Crystal & Space group & System & experimental value & Theory & Result \\
\hline
Mn1 Ni3 & No. 166 & - & Mn1 Ni3 (Pm-3m): volume 11.60 Å³/atom (diffraction) & PET-OMat-S (machine-learned potential) & volume 11.3 A^3/atom \\
Ca1 N1 Ni1 P1 & No. 129 & (100) surface, 5.4 Å slab & - & PBEsol & surface energy per unit area 1.40 J/m2 \\